DFT results

According to r2SCAN+D4, NbCuCl6 [R3] has an energy of formation of -1.32 eV per atom.
At the r²SCAN level, AlLa4 [I4/m] shows an energy of formation of -0.16 eV per atom.
According to r²SCAN, copper dialuminide [Pnma] (wavelength: 633, thickness: 10) has a chroma C* of 1, a share of sunlight that a flat surface absorbs of 22 %, a transmittance of daylight through a film 10 nm thick of 13 %, a width of the hyperbolic range of photon energy of 0.00 eV, a contrast of the reflectance between polarisations at 633 nm of 18 points and a mean absorption of a small sphere in water from 400 to 700 nm of 8.2 μm² per μm³.
According to GGA-PBEsol, Y2CaTe3 [Immm] has a net moment of 0.00 μB per atom.
According to r2SCAN+rVV10, LuTe5 [P4/nmm] has a density of 7.35 g/cm³, an energy above competing phases of 70 meV/atom, a cohesive energy of 3.43 eV/atom and a states at Fermi level of 0.36 per eV per atom.
At the r²SCAN level, Pd2CaSr [Fm-3m] shows a volume of 23.5 Å³ per atom.
At the r2SCAN+rVV10 level, germanium telluride [R-3m] shows a density of 5.69 g/cm³, an energy above competing phases of 42 meV/atom and a cohesive energy of 3.31 eV/atom. When GeTe (R3m) is measured, the density is 6.14 g/cm³ and the cohesive energy is 589 kJ/mol (heats of formation).
At the r2SCAN+rVV10 level, ScKTe2 [R-3m] shows a density of 4.41 g/cm³, an energy above competing phases of -85 meV/atom and a cohesive energy of 4.02 eV/atom.
According to r²SCAN, RhCaLiH6 [F-43m] has a volume of 9.4 Å³ per atom.
At the AMSET (r2SCAN's bands fitted to HSE06's, with spin-orbit coupling) level, Pb2TeI2 [R-3m] (temperature: 300, bands: hse06, carriers: holes, doping: 19) shows a mobility of holes at 300 K by AMSET of 54 cm²/(V s), a mobility of holes at 300 K by AMSET along the second-best axis of 74 cm²/(V s), a share of polar phonons in the pure crystal's scattering of holes at 300 K of 98 %, a rate at which polar phonons scatter holes in the pure crystal at 300 K of 117.3 per ps, a mobility with 10¹⁹ holes per cm³ at 300 K by AMSET of 118 cm²/(V s) and a conductivity with 10¹⁹ holes per cm³ at 300 K by AMSET of 189 S/cm.
At the r²SCAN level, rhombohedral silver bismuth selenide shows an electronic permittivity of 18.67, a lowest optical vibration at Γ of 62 cm⁻¹, a highest vibration at Γ, with the longitudinal shift of 160 cm⁻¹ and a mean frequency of the polar vibrations of 65 cm⁻¹.
According to r2SCAN, for the best-conducting or the mean polarisation, ThPoTe3 [P4/nmm] has an energy of the lowest plasmon for the best-conducting or the mean polarisation of 15.99 eV.
According to r2SCAN+rVV10, chalcopyrite zinc tin antimonide has a volume of 31.1 Å³ per atom.
At the PBEsol, harmonic level, YAu2Si2 [I4/mmm] shows a lowest optical phonon at Γ (negative if imaginary) by PBEsol of 55 cm⁻¹, a highest phonon at Γ without the LO shift by PBEsol of 487 cm⁻¹, a lowest phonon among the waves that double the cell (negative if imaginary) by PBEsol of 46 cm⁻¹, a most imaginary phonon (negative, or 0 if there is none) by PBEsol of 0 cm⁻¹, a top of the phonon spectrum by PBEsol of 487 cm⁻¹ and a mean phonon frequency by PBEsol of 172 cm⁻¹.
According to r2SCAN+rVV10, Sn2HgBr6 [C2/m] has a net moment of 0.00 μB per atom.
According to derived from harmonic phonons (r2SCAN+U, with PBEsol+U's Born charges), Li9Cr2F15 [P-1] has a harmonic heat capacity per volume at 298 K by r2SCAN+U of 3.52 MJ/(m³·K).
At the r2SCAN+rVV10 level, Pd2TeCl2 [Ibam] shows a lowest optical vibration at Γ of 14 cm⁻¹ and a highest vibration at Γ, with the longitudinal shift of 323 cm⁻¹.
At the HSE06+D3 level, KLuS2 [R-3m] shows a computed band gap of 3.20 eV. Experimentally, it has an optical gap of 4.03 eV (at room temperature, by photoluminescence excitation, on Eu-doped single-crystalline platelets).
According to GGA-PBEsol, AuTlO2 [I-42d] has a net moment of 0.00 μB per atom.
At the r2SCAN+D4 level, zircon-type lutetium phosphate [I41/amd] shows a density of 6.57 g/cm³. As measured, it has a density of 6.53 g/cm³.
According to r²SCAN, LuZn12 [I4/mmm] has a shear modulus of 60 GPa and a Young's modulus of 149 GPa.
According to r2SCAN+U, V2LiF6 [P42/mnm] has a volume of 11.2 Å³ per atom.
At the r2SCANh level, IrPS [Pmn21] shows a band gap by r2SCANh of 1.94 eV.
At the isotropic Eliashberg theory in r2SCAN level, NbTiLiN3 [Imm2] shows a superconducting temperature by isotropic Eliashberg theory of 14.8 K.